DFT results

Calculations on lanthanum arsenate in I4_1/amd, no. 141 (-3% biaxial strain in the (001) plane, other dimensions held) with MACE-MPA-0+D3(BJ) (machine-learned potential) yield an elastic strain energy of 23.30 meV/atom and a direction-averaged in-plane stress σ_ip (positive for tension) of -9.021 GPa.
Calculations on Ba4AgGaO6 in Cmcm (at 20 GPa) with PET-MAD-S 1.6 (machine-learned potential) yield a mean atomic volume of 15 Å3/atom.
Calculations on V2PdHgS4 in P312, no. 149 with r²SCAN yield an electronic DOS in a window of about ±0.4 eV centered on the Fermi energy of 0.428 states/eV per atom.
With PBEsol, we obtain for Ti2CoAl5 in P4/mmm, no. 123 an orbital moment of the most magnetic element of 0.048 μB, a Poisson's ratio (Voigt–Reuss–Hill average) of 0.233, a longitudinal sound speed in the polycrystalline material of 7.516 km/s, a polycrystalline shear wave velocity of 4.437 km/s and a Debye temperature derived from elastic moduli of 599.7 K.
Calculations on ordered Ba0.75Sr0.25CuO2 in Cm, no. 8 (+1% biaxial strain in the (010) plane) with PBEsol (remark: doubtful) yield an elastic strain energy of 1.371 meV/atom.
Calculations on SnGa4S7 in Pc, no. 7 with PBE0 yield a theoretical lowest direct band-gap energy E_dir of 4.207 eV. In experiments on it, the band gap is 3.1 eV.
With PBEsol+DMFT, we obtain for PdPt4 in C2/m, no. 12 a largest paramagnetic-state d-shell local moment at long times of 0.077 μB, a max. instantaneous d moment of 0.769 μB and a quasi-particle mass in units of the bare band mass of 1.021.
Calculations on ordered Cd0.75Hg0.25Se0.25S0.75 in Imm2, no. 44 with MACE-MPA-0 (machine-learned potential) yield a mean atomic volume of 27 Å3/atom.
Calculations on RbICl6 in R-3m with LDA (remark: doubtful: it includes the strain energy of another functional's geometry) yield a ΔH_f of -0.9 eV/atom.
Calculations on Mo2S3 in P21/m (+0.5% uniaxial strain along [010]) with GFN1-xTB (tight binding) (remark: doubtful: it relaxed to a cell whose proportions differ from the given one's by over 8%) yield an electronic DOS in a window of about ±0.2 eV centered on the Fermi energy of 0.273 states/eV per atom, an elastic strain energy of 0.061 meV/atom and an axial stress under uniaxial loading (tensile positive) of 0.525 GPa.
Calculations on MnSb4Se7 in C2/m, no. 12 (spins up-up-down) with sX-LDA yield a total magnetic moment per atom of 0.1 μB per atom.
With PBEsol, we obtain for TlInCuCl2Br2 in I4mm, no. 107 a mean atomic volume of 25 Å3/atom.
With rev-vdW-DF2, we obtain for MnNiSeS in Pmm2 (-1% uniaxial strain along [010]) a mean atomic volume of 17 Å3/atom.
With MACE-MPA-0+D3(BJ) (machine-learned potential), we obtain for HgZnSeTe in Cc a mean atomic volume of 29 Å3/atom.
Calculations on Fe6CoPtNi4 in Amm2, no. 38 with PBEsol yield an electronic DOS in a window of about ±0.4 eV centered on the Fermi energy of 0.949 states/eV per atom, a spin polarisation near the Fermi level of -28.54 % and a largest local magnetic moment (spin contribution) of 2.654 μB.
Calculations on Sn3Br8 in P2_1/c, no. 14 with LDA yield a mean atomic volume of 29 Å3/atom.
With WC, we obtain for SrYMg4Pt2 in Amm2, no. 38 an electronic DOS in a window of about ±0.2 eV centered on the Fermi energy of 0.587 states/eV per atom.
With PBEsol, we obtain for K2BaIrO5 in Immm, no. 71 (at 4 GPa) an electronic DOS in a window of about ±0.2 eV centered on the Fermi energy of 0.633 states/eV per atom.
With rVV10, we obtain for C12H12N2Se2 in P-1, no. 2 (at 3 GPa) a theoretical energy band gap of 1.6 eV.
With r²SCAN, we obtain for RbGaP in C2/m, no. 12 a mean bond length between the Ga site and its 4 nearest neighbours of 2.536 angstrom.
Calculations on BaPbCl4 in P4/mmm, no. 123 with HSE06 yield a compression modulus of 35 GPa.
With SOGGA11, we obtain for Rh4NiAgAl6 in C2/m, no. 12 a mean atomic volume of 14 Å3/atom.
Calculations on C3H12AlN in R3m, no. 160 (at 1 GPa) with r²SCAN+D3(BJ)-ATM (remark: doubtful) yield a reciprocal of the direction-averaged inverse hole effective mass of 3.291 m_0.
With PBEsol, we obtain for 3R-CaSi2 in R-3m a C13 of 25.51 GPa, a C33 of 136.2 GPa, a C44 of 46.09 GPa, a Poisson's ratio (Voigt–Reuss–Hill average) of 0.205, a longitudinal sound speed in the polycrystalline material of 7.296 km/s and a polycrystalline shear wave velocity of 4.445 km/s.